First-principles data

BLYP gives AgAlO2 in P63/mmc a theoretical widest gap near the Fermi level of 1.618 eV and a theoretical gap between filled and empty levels of 1.618 eV. Experiment gives AgAlO2 (orthorhombic β, Pna21) a band gap of 2.95 eV.
N12-SX gives the point defect As$_{\mathrm{Sn}}$ (6-fold site) in F$_8$Sn$_3$ in P2$_1$/c, monoclinic (1 out of 12) a theoretical widest gap near the Fermi level of 1.656 eV, a theoretical gap between filled and empty levels of 1.385 eV and a net spin moment of the cell of 1 μB.
rVV10 predicts that ordered ScSBr$_{0.5}$I$_{0.5}$ in Pmm2, orthorhombic has a theoretical widest gap near the Fermi level of 1.621 eV and a theoretical gap between filled and empty levels of 1.621 eV.
PBE0 gives the point defect S$_{\mathrm{Se}}$ in Cu$_2$O$_5$Sc$_2$Se$_2$Sr$_3$ in I4/mmm, tetragonal (1 out of 4) a theoretical widest gap near the Fermi level of 3.558 eV and a theoretical gap between filled and empty levels of 3.558 eV. As measured, undoped Cu2O5Sc2Se2Sr3 (I4/mmm) has a band gap of 2.9 eV.
DFT-LDA gives the neutral point defect V$_{\mathrm{Ga}}$ (site 1 of 6) in As$_2$Ga$_6$InP$_5$ in R3m, rhombohedral (calculated in a cell of 42 atoms) a theoretical widest gap near the Fermi level of 0.398 eV and a theoretical gap between filled and empty levels of 0.000 eV.
HISS gives the point defect Bi$_{\mathrm{Hf}}$ in β-HfMo$_2$O$_8$ in C2/c, monoclinic (1 out of 4) a theoretical widest gap near the Fermi level of 2.442 eV, a theoretical gap between filled and empty levels of 1.019 eV, a net spin moment of the cell of 1 μB and a largest spin moment on one atom of 0.207 μB.
r²SCAN gives zinc-blende AsGa in F-43m, cubic a theoretical widest gap near the Fermi level of 0.961 eV and a theoretical gap between filled and empty levels of 0.961 eV. When it is measured, the band gap is 1.4 eV (300 K).
AM05 predicts that the neutral point defect V$_{\mathrm{Al}}$ in AgAl$_2$LiSe$_4$ in I-42m, tetragonal (calculated in a cell of 40 atoms) (remark: doubtful: the moment doesn't fit the electron count, so bands are partly filled on this k-mesh) has a theoretical widest gap near the Fermi level of 1.520 eV and a theoretical gap between filled and empty levels of 0.000 eV.
vdW-DF2 gives PbO in P212121 a theoretical widest gap near the Fermi level of 1.992 eV and a theoretical gap between filled and empty levels of 1.992 eV. As measured, PbO (phase not stated) has a band gap of 2.8 eV.
N12-SX gives CdMg$_2$Te$_6$Zn$_3$ in P1, triclinic a theoretical widest gap near the Fermi level of 2.341 eV and a theoretical gap between filled and empty levels of 2.341 eV.
r²SCAN gives CdCu$_2$S$_4$Si in Pmn2$_1$, orthorhombic a theoretical widest gap near the Fermi level of 1.435 eV and a theoretical gap between filled and empty levels of 1.435 eV. As measured, it has a band gap of 2.45 eV (wurtz-stannite, 300 K, indirect).
r²SCAN gives Fr2RbNbTe4 in I-42m a theoretical widest gap near the Fermi level of 1.504 eV and a theoretical gap between filled and empty levels of 1.504 eV.
optB88-vdW gives the neutral point defect In$_{\mathrm{i}}$ in ordered In$_{0.25}$Al$_{0.75}$As$_{0.75}$Sb$_{0.25}$ in R3m, rhombohedral (calculated in a cell of 32 atoms) a theoretical widest gap near the Fermi level of 0.243 eV and a theoretical gap between filled and empty levels of 0.000 eV.
r2SCAN+D3(BJ) predicts that the point defect Sb$_{\mathrm{S}}$ (site 1 of 6) in As$_3$BiS$_6$ in P2$_1$/m, monoclinic (1 out of 24) has a theoretical widest gap near the Fermi level of 0.670 eV and a theoretical gap between filled and empty levels of 0.000 eV.
HSE predicts that the neutral point defect Al$_{\mathrm{In}}$ (site 1 of 3) in ordered In$_{0.375}$Ga$_{0.375}$Al$_{0.25}$As in R3m, rhombohedral (calculated in a cell of 64 atoms) has a theoretical widest gap near the Fermi level of 0.775 eV and a theoretical gap between filled and empty levels of 0.775 eV.
GGA-PBEsol gives AsIn$_7$P$_6$ in Cm, monoclinic a theoretical widest gap near the Fermi level of 0.400 eV and a theoretical gap between filled and empty levels of 0.400 eV.